DFT results

We ran r²SCAN+U on Mn₃Ti₅O₁₂ (manganese titanium oxide) [P1] and found that its volume is 10.8 Å³/atom.

We ran r2SCAN on CaBe₂N₂ (calcium beryllium nitride) [P4/mbm] and found that its net magnetic moment is 0.00 μB/atom.

When YCu₅S₄ (yttrium copper sulfide) [C2/c] is calculated with PBE, the density is 5.17 g/cm³, the energy above competing phases is 20 meV/atom and the cohesive energy is 4.03 eV/atom.

When Rb₂CO₂(C₂O₄) [P2/m] is calculated with r2SCAN, the volume is 17.2 Å³/atom.

When CsK₄Cl₅ (cesium potassium chloride) [I4/mmm] is calculated with r²SCAN+rVV10, the density is 2.34 g/cm³, the energy above competing phases is 37 meV/atom and the cohesive energy is 3.36 eV/atom.

We ran r²SCAN+rVV10 on LiAgPdI₆ (lithium silver palladium iodide) [R3̄] and found that its formation energy is -0.45 eV/atom.

When KAcF4 [Pmn21] is calculated with r2SCAN, the volume is 17.6 Å³/atom.

We ran r2SCAN on La₇CoN₂ (lanthanum cobalt nitride) [P3̄m1] (remark: the magnetic order is undecided) and found that its largest atomic moment is 1.58 μB, its magnetisation is 0.00 T, its size of the spin polarisation at Fermi level is 0.0 % and its lead of parallel spins over the best other order is -1 meV per magnetic atom.

When AlBO3 (R-3c) is measured, the bulk modulus is 207.2 GPa (synchrotron powder XRD in a diamond anvil cell at room temperature). When AlBO₃ [C2/c] is calculated with r2SCAN, the bulk modulus is 233 GPa.

We ran r²SCANh on Na₂LiScO₂(N₃)₂ [C2/m] and found that its volume is 11.4 Å³/atom.

When NbF₃ (niobium fluoride) [Pm3̄m] is calculated with PBE, the largest atomic moment is 0.98 μB, the magnetisation is 0.00 T, the size of the spin polarisation at Fermi level is 0.0 % and the lead of parallel spins over the best other order is -5 meV per magnetic atom.

When vacancy-ordered double perovskite Rb₂TeBr₆ is calculated with HSEsol, the formation energy is -1.12 eV/atom.

We ran r²SCAN+rVV10 on PaTaO₅ (protactinium tantalum oxide) [C2/c] and found that its computed least direct gap is 3.21 eV.

We ran r²SCAN+rVV10 on CaCd₂S₃ (calcium cadmium sulfide) [P3̄m1] and found that its volume is 20.9 Å³/atom.

We ran r²SCAN+U on Fe₈O₉ (iron oxide) [P3̄] and found that its density is 5.58 g/cm³ and its energy above competing phases is 62 meV/atom.

As measured, UGeSe (I4/mmm) has a volume of 21.87 Å³/atom (diffraction). We ran PBE on UGeSe [P4/nmm] and found that its volume is 21.8 Å³/atom.